DFT results

crystal, symmetry, case, measured, theory, remark, result
Al₃In₅As₈, "Pm, monoclinic", "V_In⁰ defect (site 1 of 5), pure-element reservoirs, 32-atom supercell", -, PET-OMAD-S+D3(BJ) (machine-learned potential), -, E_form 2.89 eV
In₂TeSe, "Cm, monoclinic", "2D sheet, 2 ML", -, r2SCAN+D3(BJ), -, theoretical minimum direct band gap 1.731 eV
PtRhMnMg, -, "film, in (110) orientation,, ca. 9 Å thick, outermost magnesium exchanged for cadmium", -, PBEsol, -, magnetization M 1.07 μ_B/atom
PbBa₂B₆O₁₂, "R-3, rhombohedral", "Rb_Ba defect, 1/4 substitution", -, r2SCAN, -, substitution energy 4.31 eV
Cd₂SeTe, "P4/nmm, tetragonal", -, -, LDA, -, D(E) averaged from about 0.2 eV below to about 0.2 eV above EF 0.395 states/eV per atom
KNbO3, Pm, "Rh substituting for Nb, 1 in 6", -, r2SCAN, -, theoretical largest energy gap near the Fermi level 1.234 eV; theoretical energy gap between occupied and unoccupied states 0.418 eV
infinite-layer CuCaO₂, -, "Sc_Ca defect, 1/8 substitution", -, SOGGA, -, D(E) averaged from about 0.4 eV below to about 0.4 eV above EF 0.166 states/eV per atom
LiSbS(100) surface, "P2₁/m, monoclinic", slab thickness = 8.8 Å, -, r2SCAN+D4, -, theoretical minimum direct band gap 0.897 eV
W₃Ta₂S₁₀, "P1, triclinic", -, -, HISS, -, D(E) averaged from about 0.4 eV below to about 0.4 eV above EF 0.214 states/eV per atom
CuAgScY(110) surface, "F-43m, cubic", slab thickness = 9.7 Å, -, rev-vdW-DF2, -, work function 3.56 eV
magnesium selenite (MgSeO₃), "Pnma, orthorhombic", -, MgSeO3 (amorphous): formation enthalpy -892.22 kJ/mol (298 K), MACE-MPA-0 (machine-learned potential), -, heat of formation -1.77 eV/atom
NiCo, "C2/m, monoclinic", -, "NiCo (alloy, Fm-3m): ordered moment 1.8 μB (for Co, neutron diffuse scattering)", mBEEF, -, D(E) averaged from about 0.2 eV below to about 0.2 eV above EF 0.867 states/eV per atom; average Fermi velocity 3.370 10⁵ m/s; degree of spin polarisation around EF -70.86 %; maximum spin magnetic moment on a single atom 1.892 Bohr magnetons
A15 PdV₃, "Pm-3n, cubic", -, a = 4.816 Å (Cr3Si type), PBEsol, -, lattice parameter along the a axis 4.750 Å; density ρ 8.032 g/cm^3; mean nearest-neighbor separation 2.445 Å; avg. distance from V to its 14 NNs 2.760 Å
RbK₂Cs₃S₆, "Imm2, orthorhombic", -, -, optB88-vdW, doubtful, hole eff. mass (directional harmonic avg.) 2.446 mₑ
InIr(100) surface, "C2/m, monoclinic", slab thickness = 12.0 Å, -, MS-PBEl, doubtful: it includes the strain energy of another functional's geometry, surface energy per unit area 1.54 J/m²
PtPd5GeSi2, Amm2, -, -, HSE06, -, D(E) averaged from about 0.2 eV below to about 0.2 eV above EF 0.163 states/eV per atom
Pt₂Ru₃La₈, "P-1, triclinic", -, -, HSE06, -, D(E) averaged from about 0.4 eV below to about 0.4 eV above EF 0.527 states/eV per atom
Al₃GaPSb₃, "R3m, rhombohedral", -, -, N12, -, D(E) averaged from about 0.4 eV below to about 0.4 eV above EF 0.058 states/eV per atom
BeCdSSe, P3m1, "neutral S vacancy, 36-atom cell, from the pure elements", -, HSE06, doubtful: it includes the strain energy of another functional's geometry, E_form 3.18 eV
Al₃CuCo₂(110) surface, "P4/mmm, tetragonal", slab thickness = 6.0 Å, -, PBEsol, doubtful, maximum spin magnetic moment on a single atom 0.531 Bohr magnetons
CdZnS2, Pmm2, "As substituting for S (next to 4 Cd), 1 in 12", -, PBEsol, -, substitution energy 2.30 eV
ZnAgScY(110) surface, "F-43m, cubic", slab thickness = 7.3 Å, -, PBEsol, -, surface energy per unit area 1.23 J/m²
La2SnSe5, Pbam, "(100) surface, 12.1 Å film", bulk La2SnSe5 (phase not stated): optical gap 1.65 eV, PBEsol, -, theoretical bandgap energy 0.00 eV
Ga₃NbTi₄(101) surface, "I4/mcm, tetragonal", slab thickness = 11.2 Å, -, HSE06, doubtful: it includes the strain energy of another functional's geometry, surface energy per unit area 2.02 J/m²
zinc molybdenum oxide (ZnMoO₄), "C2/c, monoclinic", "2D sheet, layer count 1", "ZnMoO4 (P2/c): optical gap 3.17 eV (at an unstated temperature, by optical absorption, on a powder of microcrystals)", HISS, -, theoretical minimum direct band gap 5.373 eV
NiIr₂Ca₂(100) surface, "Immm, orthorhombic", slab thickness = 10.8 Å, -, r2SCAN, -, surface energy per unit area 1.46 J/m²
HgCd₄S₃Te₂, "Cm, monoclinic", -, -, HSE06, -, lattice parameter along the a axis 14.45 Å; b-axis lattice constant 4.358 Å; cell length c 10.64 Å
NaLiTe, P4/nmm, "(100) surface, 9.0 Å film", -, HSE06, -, electron affinity χ 2.22 eV
CoTi₆Sb₂, "P-62m, hexagonal", "Sb_Ti⁰ defect (14-fold site), pure-element reservoirs, 27-atom supercell", -, LDA, doubtful: it includes the strain energy of another functional's geometry, E_form 0.45 eV
Ag₅ZrMg₄(101) surface, "P4/mmm, tetragonal", slab thickness = 12.4 Å, -, HSE12s, doubtful, D(E) averaged from about 0.2 eV below to about 0.2 eV above EF 0.401 states/eV per atom
Au₄BaAs₂, "C2/m, monoclinic", -, -, HSE06, -, theoretical bandgap energy 0.00 eV
MgPd2, Pnma, "(001) surface, 12.2 Å film", -, HISS, doubtful: it includes the strain energy of another functional's geometry, surface energy per unit area 1.45 J/m²